Simulation summary

| compound | symmetry | method | isotropic shear modulus [GPa] | isotropic Young's modulus [GPa] | isotropic Poisson's ratio | elastic constant C11 [GPa] | elastic constant C12 [GPa] | elastic constant C13 [GPa] | measured |
|---|---|---|---|---|---|---|---|---|---|
| NaVSi2O6 | C2/c | r2SCANh | 77.4 | 194 | 0.250 | 234 | 95.9 | 56.5 | - |
| phenacite (Be2SiO4) | - | revTPSS | 95.9 | 244 | 0.273 | 313 | 133 | 85.8 | shear modulus = 98.9 GPa (phenacite, single crystal, 298 K, isotropic average), C11 = 341.9 GPa (phenacite, single crystal, 298 K), C12 = 148 GPa (phenacite, single crystal, 298 K), C13 = 136 GPa |
| RbTi2(PO4)3 | R-3c, No. 167 | vdW-DF-cx | 58.0 | 149 | 0.288 | 163 | 65.0 | 102 | - |
| stibnite Sb2S3 | - | LDA | 20.8 | 52.7 | 0.268 | 45.3 | 22.4 | 18.7 | - |
| alpha-BeH2 | Ibam, No. 72 | OFR2 | 26.3 | 59.8 | 0.136 | 53.2 | 2.8 | 3.3 | - |
| Pd | Fm-3m | optB86b-vdW | 48.5 | 134 | 0.379 | 219 | 166 | 166 | shear modulus = 43.5 GPa (fcc), Young's modulus = 124 GPa (in tension), Poisson's ratio = 0.39 (polycrystal, 295 K), C11 = 227 GPa (single crystal), C12 = 174.15 GPa (single crystal, 220 K) |
| CaFeSi2O6 hedenbergite | - | r2SCANh | 54.6 | 142 | 0.303 | 219 | 91.1 | 69.1 | shear modulus = 61 GPa (hedenbergite, single crystal, 298 K, isotropic average) |
| Cu | Fm-3m | rVV10 | 49.0 | 132 | 0.343 | 174 | 123 | 123 | shear modulus = 46 GPa (298 K, annealed), Young's modulus = 117 GPa (hard temper), Poisson's ratio = 0.35 (annealed), C11 = 168 GPa (fcc, single crystal, 298 K), C12 = 121.4 GPa (A1, single crystal, 298 K, adiabatic) |
| CaTiSiO5 | C2/c | vdW-DF-cx | 68.0 | 174 | 0.276 | 203 | 77.1 | 61.2 | - |
| rocksalt HfN | - | LAK | 160 | 403 | 0.259 | 601 | 119 | 119 | shear modulus = 202 GPa (cubic), Young's modulus = 498 GPa (rock salt, orientation average from single-crystal elastic constants), Poisson's ratio = 0.28 (sound velocity), C11 = 679 GPa (295 K, neutron scattering), C12 = 119 GPa (rock salt) |
| ZnTe | F-43m, No. 216 | revPBE+D3 | 22.4 | 58.6 | 0.307 | 69.1 | 41.4 | 41.4 | shear modulus = 23 GPa (polycrystal, 298 K), Young's modulus = 64 GPa (zincblende, isotropic polycrystal average), Poisson's ratio = 0.3, C11 = 71.34 GPa (cubic, single crystal, 298 K), C12 = 40.78 GPa (cubic, single crystal, 298 K, constant E) |
| pyrochlore Y2Ti2O7 | Fd-3m, No. 227 | r2SCAN+D3 | 113 | 286 | 0.270 | 368 | 127 | 127 | C11 = 329.5 GPa (single crystal, resonant ultrasound spectroscopy) |
| B1 NaBr | - | optB88-vdW | 13.5 | 33.7 | 0.252 | 49.1 | 9.4 | 9.4 | shear modulus = 11.58 GPa (NaCl structure, polycrystal, 298 K, Voigt-Reuss-Hill average of single-crystal constants, from single-crystal elastic constants), Young's modulus = 29 GPa, Poisson's ratio = 0.264 (NaCl structure, polycrystal, 298 K, Voigt-Reuss-Hill average of single-crystal constants, from single-crystal elastic constants), C11 = 38.7 GPa (rock-salt, single crystal, 293 K), C12 = 9.7 GPa (rock-salt, single crystal, 293 K) |
| A15 Mo3Si | Pm-3n | vdW-DF2 | 106 | 273 | 0.285 | 393 | 121 | 121 | Young's modulus = 294.2 GPa (293 K), C11 = 505 GPa (single crystal, nanoindentation) |
| YAG (Y3Al5O12) | Ia-3d | SCAN | 114 | 286 | 0.248 | 340 | 113 | 113 | shear modulus = 115.7 GPa (ceramic), Young's modulus = 300 GPa (ceramic), Poisson's ratio = 0.25 (garnet, single crystal, laser rod material), C11 = 332 GPa (garnet, single crystal), C12 = 112 GPa (single crystal, 298 K) |
| ZnAl2O4 spinel | - | PBEsol | 104 | 265 | 0.281 | 291 | 158 | 158 | shear modulus = 95.1 GPa (gahnite, Voigt-Reuss-Hill average, Brillouin scattering), Young's modulus = 230 GPa (ceramic), C11 = 295 GPa (spinel, single crystal, 298 K, Brillouin scattering), C12 = 163 GPa (spinel, single crystal, 298 K, Brillouin scattering) |